Computed values

crystal  symmetry  system  theory  remark  result  expt.
cubic AcTe  Fm-3m, No. 225  -  r2SCANh  -  volume 37.5 Å³ per atom  -
orthorhombic BaAg<sub>2</sub>SiS<sub>4</sub>  I222, No. 23  -  G0W0 with spin-orbit coupling  -  computed band gap 2.12 eV  BaAg2SiS4 (tetragonal, I-42m): band gap 2.2 eV
CaPdPb  Pnma  (110) surface  r2SCAN+rVV10  -  work function 3.62 eV  -
tetragonal AgVN<sub>2</sub> (213) surface  I-42d, No. 122  -  r²SCAN  may be polar  surface energy 1.68 J/m²  -
MnFeGa  Pnma  (210) surface  r²SCAN  -  adsorption energy of O by r2SCAN -0.76 eV; adsorption energy of N by r2SCAN -0.91 eV; adsorption energy of N less that of O by r2SCAN -0.149 eV  -
monoclinic BiSb<sub>3</sub>F<sub>20</sub>  C2, No. 5  neutral bismuth vacancy (V<sub>Bi</sub>)  r2SCAN+rVV10  -  change of the net moment by a vacancy 1 μB  -
Cu3Au-type HfIr<sub>3</sub> (221) surface  -  -  r²SCAN  -  surface energy 2.92 J/m²  -
rhombohedral PaV<sub>3</sub>O<sub>6</sub>  R3, No. 146  -  HSE  -  largest atomic moment 2.07 μB; magnetisation 0.20 T; lead of parallel spins over the best other order -41 meV per magnetic atom  -
Hf2TaN3  C2/c  no spin  r²SCAN  -  density 14.23 g/cm³; cohesive energy 7.43 eV/atom; states at Fermi level 0.284 per eV per atom  -
pyrochlore Y<sub>2</sub>Ru<sub>2</sub>O<sub>7</sub>  -  phosphorus interstitial (P<sub>i</sub>)  r²SCAN  may include the filling of a band  binding energy of one added P atom 0.35 eV  -
hexagonal Hf<sub>5</sub>Sb<sub>3</sub> (21-30) surface  P6<sub>3</sub>/mcm, No. 193  -  r²SCAN  -  surface energy 1.20 J/m²  -
orthorhombic V<sub>2</sub>BN  Cmcm, No. 63  -  r²SCAN  -  bulk modulus 268 GPa  -
Ba-I  -  no spin  r²SCAN  -  density 3.50 g/cm³; cohesive energy 2.03 eV/atom; states at Fermi level 1.159 per eV per atom  Ba (Im-3m): density 3.59 g/cm³; Ba (bcc, Im-3m): cohesive energy 42.5 kcal/mol, or 1.84 eV per atom (heat of sublimation)
Zn3BeSe4  I-42m  -  LDA  -  density 5.37 g/cm³; energy above competing phases 8 meV/atom  -
B2 ScIr  -  -  r2SCAN, from the Fermi surface  -  mean plasma frequency 3.62 eV  -
orthorhombic MnNi<sub>4</sub>  Cmmm, No. 65  -  r²SCAN  -  density 8.71 g/cm³; energy above competing phases 2 meV/atom; cohesive energy 4.53 eV/atom; states at Fermi level 0.56 per eV per atom  -
rhombohedral YZr<sub>4</sub>N<sub>5</sub> (10-17) surface  R-3m, No. 166  -  r²SCAN  -  work function 2.33 eV  -
CaIr2GaSi  P4/nmm  -  r²SCAN  -  density 10.07 g/cm³; energy above competing phases -59 meV/atom; cohesive energy 5.67 eV/atom; states at Fermi level 0.29 per eV per atom  -
GaSb2Te  P4/mmm  (001) surface  r2SCAN+rVV10  -  surface energy 0.43 J/m²  -
tetragonal CaAg<sub>2</sub>Ge<sub>2</sub>  I4/mmm, No. 139  -  r²SCAN  -  volume 20.4 Å³ per atom  volume 20.49 Å³/atom (diffraction)
triclinic GaSiO<sub>3</sub>  P1, No. 1  -  r²SCAN  -  shear modulus 24 GPa; Young's modulus 59 GPa  -
cubic GaAl<sub>26</sub>P<sub>27</sub>  F-43m, No. 216  -  B3LYP  -  formation energy -0.94 eV per atom  -
monoclinic Gd<sub>4</sub>Ni<sub>3</sub>C<sub>5</sub> (001) surface  C2/m, No. 12  -  r²SCAN  on (001), with the saddle 0.08 eV below the gas  barrier to splitting gaseous H2 in r2SCAN 0 eV  -
monoclinic Sr<sub>2</sub>Ir<sub>3</sub>O<sub>8</sub>  C2/m, No. 12  -  r²SCAN  -  density 8.02 g/cm³; energy above competing phases 28 meV/atom; cohesive energy 5.28 eV/atom  -
triclinic Ag<sub>2</sub>CdSiTeSe<sub>3</sub>  P1, No. 1  -  r2SCAN+rVV10  -  magnetic moment 0.00 μB per atom  -
monoclinic SrWN<sub>3</sub>  C2/c, No. 15  -  r2SCAN+rVV10  -  formation energy -0.79 eV per atom  -
monoclinic Sc<sub>5</sub>SeS<sub>5</sub>  C2/m, No. 12  -  r²SCAN  -  formation energy -2.15 eV per atom  -
orthorhombic Th<sub>2</sub>CI<sub>3</sub>  Pbcn, No. 60  -  r2SCAN+D4  -  formation energy -1.11 eV per atom  -
RhSbSe  P213  (110) surface  r²SCAN  -  surface energy 1.26 J/m²  -
monoclinic Cs<sub>16</sub>Cu<sub>15</sub>AuSe<sub>16</sub>  C2/m, No. 12  -  HSEsol  -  formation energy -0.83 eV per atom  -
tetragonal BaZn<sub>11</sub> (112) surface  I4<sub>1</sub>/amd, No. 141  -  r²SCAN  -  surface energy 1.06 J/m²  -
PdTl  P63/mmc  -  r²SCAN  -  volume 21.6 Å³ per atom  -